SnO₂ (C2/c)
functional: DFT (LDA)
remark: doubtful: it relaxed to a cell whose proportions differ from the given one's by over 8%
V/N: 14.8 Å³ per atom
measured: SnO2 (P42/mnm): volume 11.91 Å³/atom (diffraction)

W₃Nb (P2/m)
functional: r²SCAN+rVV10
V/N: 16.2 Å³ per atom

CaRbBr₂I (Pmma), uniaxially strained by +2.4% along [001], zero transverse strain
functional: HSE06@PBE
calculated E_gap: 4.30 eV

AlScLa₂O₆ (I4/m), [100] axis strained uniaxially by -2%
functional: DFT (PBEsol)
V/N: 11.7 Å³ per atom

Ni₂CoSi₆ (P3̄m1), biaxially strained by +0.5% in the (0001) plane
functional: GFN1-xTB (tight binding)
V/N: 14.5 Å³ per atom

Sb2Se3 (C2/m)
functional: DFT (LDA)
remark: doubtful: the gap is so narrow that the bands may be crossed or inverted
calculated E_gap: 0.04 eV
measured: Sb2Se3 (orthorhombic, Pnma): band gap 1.2 eV

Mo₄SSe₇ (Pm)
functional: r²SCAN+D3(BJ)
V/N: 20.2 Å³ per atom

D019 Ti3Ga (P63/mmc), +0.75% biaxial strain in the (0001) plane
functional: PET-OMat-S (machine-learned potential)
softest optical mode frequency at q = 0 (negative if unstable): 122.5 cm⁻¹

Pt₂Se₃Te (P3m1)
functional: DFT (LDA)
density of states within about 0.2 eV of the Fermi energy: 0.322 states/eV per atom

GePt₃S₄ (Pmmm), same cell size and shape as SnPt₃S₄
functional: DFT (LDA)
mean distance to the closest neighbouring atom: 2.344 Å
Ge-site bond length averaged over the 4 nearest neighbours: 2.558 Å

InLiO₂ (R3̄m)
functional: MACE-MPA-0 (machine-learned potential)
shear modulus (VRH average): 42.75 GPa
E_Hill: 111.3 GPa
maximum phonon frequency at Γ (simulation cell): 488.8 cm⁻¹
polycrystalline Poisson's ratio ν (Hill average): 0.302
longitudinal acoustic velocity (polycrystalline average): 5.171 km/s
speed of sound (shear waves, polycrystal): 2.752 km/s

WTiC₂ (P4/mmm)
functional: DFT (PBEsol)
θD from the mean sound velocity: 716.6 K

Ag₃SiP₇ (P2₁/m)
functional: PET-OMat-S (machine-learned potential)
B0: 69 GPa

Pb2NbTiO6 (Pmm2)
functional: DFT (PBE)
density of states within about 0.2 eV of the Fermi energy: 0.263 states/eV per atom

TiNbSr₂O₆ (P4/mmm), biaxially strained by +1.5% in the (100) plane
functional: rev-vdW-DF2
V/N: 13.1 Å³ per atom

AgScRb₂Br₆ (Fm3̄m), +4.5% biaxial strain parallel to (111), zero out-of-plane strain
functional: PET-OMat-S (machine-learned potential)
strain-induced change in total energy: 17.87 meV/atom
mean in-plane stress σ∥ (positive = tensile): 1.648 GPa

Hf2Ag (I4/mmm), at 1.5 GPa
functional: DFT (PBEsol)
remark: without LO-TO splitting
highest optical phonon frequency at Γ: 164 cm⁻¹

Co₈Nb₃Ta (R3m), biaxially strained by -1% in the (0001) plane
functional: DFT (PBE)
calculated E_gap: 0.00 eV

SiO2 (I41/amd), at 8 GPa
functional: DFT (LDA)
remark: doubtful: it includes the strain energy of another functional's geometry
enthalpy with the Ibam phase taken as zero: -475.5 meV/atom

In₂CO (Fd3̄m)
functional: MACE-MPA-0 (machine-learned potential)
V/N: 14.0 Å³ per atom

FeInO₃ (Pm3̄m)
functional: DFT (PBEsol)
total magnetic moment per atom: 0.58 μ_B/atom

RuFe5Pt2 (Cmmm)
functional: MACE-MPA-0 (machine-learned potential)
shear modulus (VRH average): 71.13 GPa
E_Hill: 189.5 GPa

FeRuBi₂O₆ (R3), biaxially strained by +1.2% in the (0001) plane
functional: DFT (PBE)
remark: not the ground state; doubtful
spin polarisation near the Fermi level: 32.82 %

PdCo₃Si₄ (R3)
functional: DFT (PBEsol)
density of states within about 0.2 eV of the Fermi energy: 0.432 states/eV per atom

cubic AlF₃
functional: PET-MAD-S 1.6 (machine-learned potential)
V/N: 11.7 Å³ per atom
measured: AlF3 (R-3c): volume 10.90 Å³/atom (diffraction)

VAuO₂ (R3̄m)
functional: revPBE
density of states within about 0.2 eV of the Fermi energy: 0.447 states/eV per atom
average Fermi velocity: 3.075 10⁵ m/s
spin polarisation near the Fermi level: 87.20 %
highest spin moment of any atom: 0.998 μ_B

V₃Mn₃YGe₆ (P6mm)
functional: PET-OMat-S (machine-learned potential)
V/N: 15.0 Å³ per atom

SnO (Cmc2₁)
functional: PBE+D3(BJ)
lattice constant a: 4.585 Å
length of lattice vector b: 5.148 Å
unit-cell parameter c: 11.88 Å
crystallographic density Dx: 6.384 g/cm3
mean distance to the closest neighbouring atom: 2.168 Å
minimum distance from Sn to any other atom: 2.167 Å
measured: a = 5, b = 5.72, c = 11.12 Å (diffraction, on the paper's own axes); SnO (tetragonal, P4/nmm): density 6.446 g/cm³ (273 K)

TiTaO4 (Pmn21)
functional: DFT (PBE)
crystallographic density Dx: 7.062 g/cm3
mean distance to the closest neighbouring atom: 1.979 Å
lattice constant a: 3.013 Å
length of lattice vector b: 9.578 Å
unit-cell parameter c: 4.772 Å
Ta-site bond length averaged over the 6 nearest neighbours: 2.037 Å

GaAlN2 (Cm)
functional: DFT (r2SCAN)
calculated minimum direct band gap: 3.535 eV

WNbTaC₃ (P3m1), biaxially strained by -1.5% in the (0001) plane
functional: DFT (PBE)
V/N: 10.8 Å³ per atom

Nb₂Hf₃Se₁₀ (I4/mmm)
functional: DFT (r2SCAN)
V/N: 22.5 Å³ per atom